AgSb2Se6 (space group No. 162) was studied in r²SCAN+rVV10, where its net spin moment equals 0.00 μ_B/atom.
Hf2Ti2N3 (space group R-3m) was studied in DFT (r2SCAN), where its net spin moment equals 0.00 μ_B/atom.
Within DFT (r2SCAN), Sn(SO4)F2 (space group No. 14) is found to have a net spin moment of 0.00 μ_B/atom.
Within r²SCANh, Ag32OsO2(N2SO2)7N2 (space group No. 1) (remark: the magnetic order is undecided) is found to have a net spin moment of 0.03 μ_B/atom.
Within DFT (r2SCAN), Ti4WC5 (space group I4/m) is found to have a net spin moment of 0.00 μ_B/atom.
Within DFT (r2SCAN), AcNiC2 (space group No. 26) is found to have a net spin moment of 0.00 μ_B/atom.
Within r²SCAN+rVV10, V2O5 (space group No. 85) is found to have a net spin moment of 0.00 μ_B/atom.
Mg5PdSn12O30 (space group No. 38) was studied in hybrid DFT (HSE06), where its net spin moment equals 0.00 μ_B/atom.
FeGa (space group R-3m) was studied in DFT (r2SCAN), where its net spin moment equals 1.18 μ_B/atom.
Within DFT (r2SCAN), Mn2Fe7Si3 (space group No. 156) (remark: the magnetic order is undecided) is found to have a net spin moment of 1.11 μ_B/atom.
Zr3Ni2Zn (space group No. 123) was studied in DFT (r2SCAN), where its net spin moment equals 0.00 μ_B/atom.
LiTi7V7O24(SO4) (space group No. 1) was studied in r²SCAN+U, where its net spin moment equals 0.32 μ_B/atom.
RuC53 (space group No. 216) was studied in hybrid DFT (HSE06), where its net spin moment equals 0.00 μ_B/atom.
Within DFT (r2SCAN), Hf10TaNbSi20As4 (space group No. 2) is found to have a net spin moment of 0.00 μ_B/atom.
Within r²SCAN+rVV10, Rb5Ag42 (space group No. 65) is found to have a net spin moment of 0.00 μ_B/atom.
Within r²SCAN+rVV10, VSbO4 (space group No. 15) is found to have a net spin moment of 0.00 μ_B/atom.
Within DFT (PBEsol), Ca8GaGe3 (space group No. 221) (remark: the magnetic order is undecided) is found to have a net spin moment of 0.08 μ_B/atom.
Ba3MgCdSb2Te2 (space group No. 160) was studied in r²SCAN+rVV10, where its net spin moment equals 0.00 μ_B/atom.
Bi3ThGe5BO18 (space group No. 1) was studied in r²SCANh, where its net spin moment equals 0.00 μ_B/atom.
Within DFT (r2SCAN), Ba2Ir2Al (space group No. 15) is found to have a net spin moment of 0.00 μ_B/atom.
Rh6Pt26C (space group No. 221) was studied in DFT (r2SCAN), where its net spin moment equals 0.40 μ_B/atom.
quaternary Heusler MnCoRhSn (space group No. 216) was studied in DFT (r2SCAN), where its net spin moment equals 1.29 μ_B/atom. When it is measured, the saturation moment per atom is 1.208 μB (5 K, SQUID magnetometry).
Al3H4C2(PO4)3 (space group No. 2) was studied in hybrid DFT (HSE06), where its net spin moment equals 0.00 μ_B/atom.
Pr2TbTaN4 (space group No. 15) was studied in DFT (PBEsol) (remark: 4f moments left out), where its net spin moment equals 0.00 μ_B/atom.
W17InAs2 (space group No. 129) was studied in DFT (r2SCAN), where its net spin moment equals 0.00 μ_B/atom.
TaNbWRe (space group F-43m) was studied in DFT (r2SCAN), where its net spin moment equals 0.00 μ_B/atom.
SiC (space group No. 184) was studied in hybrid DFT (HSE06), where its net spin moment equals 0.00 μ_B/atom.
Al7As5Se3 (space group No. 26) was studied in r²SCAN+rVV10, where its net spin moment equals 0.00 μ_B/atom.
Ba2Ni2SnP (space group No. 36) was studied in DFT (r2SCAN), where its net spin moment equals 0.00 μ_B/atom.
Within r²SCAN+rVV10, CsMo3Se3 (space group No. 176) is found to have a net spin moment of 0.00 μ_B/atom.
Cd2Zn2PSe2Br (space group No. 1) was studied in r²SCAN+rVV10, where its net spin moment equals 0.00 μ_B/atom.
Within DFT (r2SCAN), Mn2CoAlC (space group P4/mmm) is found to have a net spin moment of 1.44 μ_B/atom.